DFT results

When a neutral B interstitial in CaFeB (space group P4/nmm) (24-atom cell, from the pure elements) is calculated with SevenNet-0 (machine-learned potential), the energy of formation is 0.66 eV.
When the (11-20) surface plane of CrV2MoN4 (space group P3m1) (4.1 Å film) is calculated with PET-OMat-S (machine-learned potential), the γ_surf is 2.50 J m⁻².
When the (100) surface plane of YBO2Se (space group Cmc21) (11.2 Å film) is calculated with LDA, the ionization potential (IP) is 5.37 eV.
When a neutral Nb vacancy in Ta3NbP4 (space group Imm2) (32-atom cell, from the pure elements) is calculated with HSE (remark: doubtful: it includes the strain energy of another functional's geometry), the energy of formation is 5.39 eV.
When a neutral O interstitial in Mo6PtAl (space group P-4m2) (32-atom cell, from the pure elements) is calculated with GGA-PBEsol, the energy of formation is 0.12 eV.
When NbPd3 (space group P63/mmc) is calculated with PET-OMat-S (machine-learned potential), the mean atomic volume is 15.6 Å³ per atom. Experiment gives NbPd3 (I4/mmm) a volume of 15.01 Å³/atom (diffraction).
When MgGeN2 (magnesium germanium nitride) (space group I-42d) is calculated with WC, the theoretical largest eigenvalue gap in the neighborhood of the Fermi level is 2.674 eV and the theoretical E_LUMO − E_HOMO is 2.674 eV. In the lab, MgGeN2 (Pna21) shows a band gap of 4.28 eV (film, optical transmittance).
We ran optB88-vdW on Pb incorporated on the Ge sublattice in α-cristobalite germanium oxide (space group P41212) (1 in 8) (remark: doubtful: it includes the strain energy of another functional's geometry) and found that its substitution energy is 3.24 eV.
We ran PET-OMat-S (machine-learned potential) on Co5Pt6Cu (space group Cmmm) and found that its mean atomic volume is 13.5 Å³ per atom.
When Rh incorporated on the Si sublattice (site 5 of 5) in SiC (carborundum) (space group P3m1) (1 in 20) is calculated with TM, the theoretical E_LUMO − E_HOMO is 0.000 eV.
We ran MACE-MPA-0 (machine-learned potential) on a neutral vacancy on the O sublattice (site 3 of 4) in Mg3Zn4O7 (space group Imm2) (28-atom cell, from the pure elements) and found that its energy of formation is 4.73 eV.
When a sheet of RhTeBr (space group C2/m) (2 layers) is calculated with rVV10, the effective mass of electrons is 0.32 mₑ.